Calculated properties

AlCu2InO4 [P-3m1] / MACE-MPA-0 (machine-learned potential) / C44 23.81 GPa / Poisson's ratio (Hill) 0.352 / v$_{L}$ (polycrystal) 5.763 km/s / polycrystalline shear wave velocity 2.755 km/s / θ$_{D}$ from the mean sound velocity 399.9 K
β-Y2Si2O7 [C2/m], -0.8% uniaxial strain along [001] / MACE-MPA-0 (machine-learned potential) / strain energy per atom 0.302 meV/atom / uniaxial stress σ (positive in tension) -0.898 GPa
WTiO4 [C2/m], -0.5% biaxial strain in the (001) plane / PBE / electronic DOS in a window of about ±0.4 eV centered on the Fermi energy 0.180 states/eV per atom / strain energy per atom 0.935 meV/atom / mean in-plane stress σ$_{∥}$ (positive = tensile) -2.085 GPa
tetragonal Cs$_{2}$K$_{3}$CuO$_{2}$Te [P-4m2] / PBEsol (remark: without LO-TO splitting) / highest optical phonon frequency at Γ 615 1/cm
ordered Sn$_{0.5}$Ge$_{0.5}$S$_{2}$, 2D form, +2% uniaxial strain in its plane, at right angles to a shortest lattice vector / MS2 / electron affinity 5.62 eV
AgInSe2 [P4/nmm], +1.5% biaxial strain in the (001) plane / PET-OMAD-S (machine-learned potential) / strain energy per atom 3.057 meV/atom / mean in-plane stress σ$_{∥}$ (positive = tensile) 1.492 GPa
stannite Cu$_{2}$ZnSnS$_{4}$ / vdW-DF-cx / formation energy from the elements -0.59 eV atom⁻¹ [observed: Cu2ZnSnS4 (I-4): formation enthalpy -467.6 kJ/mol]
rhombohedral CsGeI$_{3}$, -0.5% biaxial strain in the (11-20) plane / PBEsol / electron effective mass m* 0.21 m_0
orthorhombic NbW [Cmmm] / PBE / N(E$_{F}$) 0.616 states/eV per atom / Fermi-surface average of v$_{F}$ 7.654 10⁵ m/s / G$_{VRH}$ 78.02 GPa / E$_{VRH}$ 210.7 GPa / Poisson's ratio (Hill) 0.350 / v$_{L}$ (polycrystal) 4.997 km/s
rhombohedral Bi$_{8}$Te$_{9}$ [R-3m], +2% biaxial strain in the (0001) plane / r²SCAN+D3(BJ) / out-of-plane strain ε$_{⊥}$ for the (0001) orientation -2.386 %
monoclinic Hf$_{2}$Zr$_{3}$Ti$_{3}$N$_{8}$ [P2/m] / PBEsol / formation energy from the elements -1.93 eV atom⁻¹
NaZnF3 [Pnma] / r²SCAN / length of lattice vector a 5.591 Å / lattice constant b 7.707 Å / cell length c 5.356 Å / ρ$_{calc}$ 4.184 g/cm^3 / mean distance to the closest neighbouring atom 2.074 Å [observed: a = 5.579, b = 7.765, c = 5.409 Å (293 K, diffraction, on the paper's own axes)]
orthorhombic Si$_{2}$P$_{2}$O [Cmc2$_{1}$] / SevenNet-l3i5 (machine-learned potential) (remark: without LO-TO splitting) / highest optical phonon frequency at Γ 765 1/cm
monoclinic GeSiN$_{2}$O [P2$_{1}$], -1.5% biaxial strain in the (100) plane / PBE / length of lattice vector a 5.438 Å / lattice constant b 4.951 Å / cell length c 5.348 Å / ρ$_{calc}$ 3.723 g/cm^3 / mean distance to the closest neighbouring atom 1.702 Å / min. Si–1NN distance 1.639 Å
spinel CdY$_{2}$Se$_{4}$ / PBEsol / mean atomic volume 28.0 A^3/atom
L12 Ni$_{3}$Ga / LAK / mean atomic volume 11.7 A^3/atom